Calculations on Li3P (P6/mmm) with DFT (PBEsol) yield a cell volume per atom of 19 A^3/atom. Measurements on Li3P (P63/mmc) find a volume of 14.63 Å³/atom (167 K, diffraction).

Calculations on Br2Cl3F3 (Cm) with DFT-LDA (remark: doubtful: it includes the strain energy of another functional's geometry) yield a heat of formation of -0.7 eV atom⁻¹.

With DFT (PBE), we obtain for BaSrHf2O6 (P4/mmm) a heat of formation of -3.4 eV atom⁻¹.

Calculations on YMnSi (P4/nmm) with DFT (PBEsol) yield a mean density of states in a window of roughly ±0.2 eV centred on EF of 0.816 states/eV per atom, a spin polarization around the Fermi energy of -39.67 % and a maximum atom-resolved spin moment of 1.956 Bohr magnetons.

With r2SCAN meta-GGA, we obtain for Y2Sc2InGa2N7 (Imm2) (+2% biaxial strain in the (010) plane, other dimensions held) a me* of 0.21 mₑ.

With DFT (PBE), we obtain for ZrSiO4 (F222) a computed band gap of 4.8 eV. When ZrSiO4 (body-centred tetragonal, I41/amd) is measured, the band gap is 6.5 eV (approximate experimental value).

Calculations on WSSe (P-6m2) with DFT-LDA (remark: doubtful: it includes the strain energy of another functional's geometry) yield a heat of formation of -0.8 eV atom⁻¹.

Calculations on Pd3Al7 (Im-3m) with PET-OMat-S (machine-learned potential) yield a bulk modulus K of 109 GPa.

With MACE-MPA-0 (machine-learned potential), we obtain for HfSi2 (Immm) (remark: doubtful: it relaxed to a cell whose proportions differ from the given one's by over 8%) a heat of formation of -0.3 eV atom⁻¹.

Calculations on a two-dimensional (2D) nanosheet of In5GaSe6 with r2SCAN meta-GGA yield a lattice parameter a of 3.986 angstrom, a cell length b of 20.75 angstrom, a mean nearest-neighbor separation of 2.599 angstrom and a thickness d from the bottommost to the topmost atom of 5.409 angstrom.

With Stillinger-Weber (force field), we obtain for Cd3Hg3SeTe5 (Cm) (remark: without LO-TO splitting) a highest optical phonon frequency at Γ of 201 cm^-1.

With DFT (PBE), we obtain for NaCl-type InAs a mean density of states in a window of roughly ±0.2 eV centred on EF of 0.606 states/eV per atom, a ⟨vF⟩ of 8.131 10⁵ m/s and a ΔE relative to the WZ phase of 181.0 meV atom⁻¹.

With SevenNet-l3i5 (machine-learned potential), we obtain for alpha-Ti a Voigt–Reuss–Hill shear modulus of 17.01 GPa, a VRH-averaged elastic modulus E of 48.70 GPa, a C11 of 134.6 GPa, a C12 of 110.6 GPa, a C13 of 107.4 GPa and a C33 of 143.4 GPa. In experiments on Ti (P63/mmc), the shear modulus is 44.8 GPa (polycrystal, annealed), the Young's modulus is 110 GPa (annealed), the C11 is 162.4 GPa (single crystal, 300 K), the C12 is 92 GPa (hcp alpha, single crystal, ultrasonic), the C13 is 69 GPa (hcp, single crystal, 298 K) and the C33 is 180.7 GPa (single crystal, 300 K).

Calculations on GaAl6As6Sb (R3m) (-0.5% equibiaxial strain in (0001)) with GFN1-xTB (tight binding) yield a cell volume per atom of 22 A^3/atom.

Calculations on NiB (P6_3/mmc) (+3% equibiaxial strain in (0001)) with r2SCAN meta-GGA yield a lowest ω_opt(Γ) (< 0 if imaginary) of 190.4 cm^-1.

Calculations on FeCl2 (C2/m) (-1.5% equibiaxial strain in (001)) with rev-vdW-DF2 (remark: not the ground state) yield a lattice parameter a of 6.120 angstrom, a cell length b of 3.393 angstrom, a length of lattice vector c of 6.173 angstrom, a ρ_calc of 3.479 g/cm³, a mean nearest-neighbor separation of 2.440 angstrom and a shortest Cl–neighbor distance in the first coordination shell of 2.440 angstrom. Experiment gives unstrained FeCl2 (lawrencite, R-3m) a density of 3.16 g/cm³ (specific gravity).

Calculations on RuRhCo2 (Cmmm) (-0.8% equibiaxial strain in (001)) with DFT (PBEsol) yield a cell volume per atom of 12 A^3/atom.

With r²SCAN+D3(BJ), we obtain for InGaPSb (P3m1) (+0.5% equibiaxial strain in (0001)) a cell volume per atom of 27 A^3/atom.

With DFT (PBE), we obtain for Suzuki-type Li6CoCl8 (-0.8% equibiaxial strain in (111)) (remark: doubtful: the average over energy may be far from the value at the Fermi level itself, and can even change the other way) a mean density of states in a window of roughly ±0.4 eV centred on EF of 0.260 states/eV per atom and a spin polarization around the Fermi energy of -96.38 %.

With DFT (PBE), we obtain for NbMn2Al (Fm-3m) (treated as non-magnetic) a mean density of states in a window of roughly ±0.4 eV centred on EF of 1.331 states/eV per atom and an energy referenced to the solution from a ferromagnetic initial guess of 115.2 meV per Mn atom.

With DFT (PBE), we obtain for NiPd (P4mm) a mean density of states in a window of roughly ±0.4 eV centred on EF of 1.410 states/eV per atom, a spin polarization around the Fermi energy of -60.94 % and a maximum atom-resolved spin moment of 0.827 Bohr magnetons.

Calculations on ordered Ta0.4Nb0.6C (R-3m) with DFT-LDA yield a heat of formation of -0.7 eV atom⁻¹.

Calculations on WZ AlAs (keeping the GaAs lattice) with DFT (PBEsol) yield a C33 of 151.5 GPa, a C44 of 30.70 GPa, a Poisson's ratio (Voigt–Reuss–Hill average) of 0.285, a longitudinal sound velocity vl (polycrystalline) of 5.821 km/s, a vt (polycrystal) of 3.192 km/s and an elastic Debye temperature θD of 374.4 K. In experiments on unstrained AlAs (F-43m), the Poisson's ratio is 0.27 and the longitudinal speed of sound is 5.7 km/s (approximate, derived from GaAs/AlAs superlattice line frequencies with elastic model, along growth axis, Raman folded acoustic phonons). In experiments on unstrained AlAs (sphalerite, F-43m), the Debye temperature is 417 K.

Calculations on ordered Mg0.5Zn0.5S (Cm) with DFT (PBEsol) yield a cell volume per atom of 21 A^3/atom.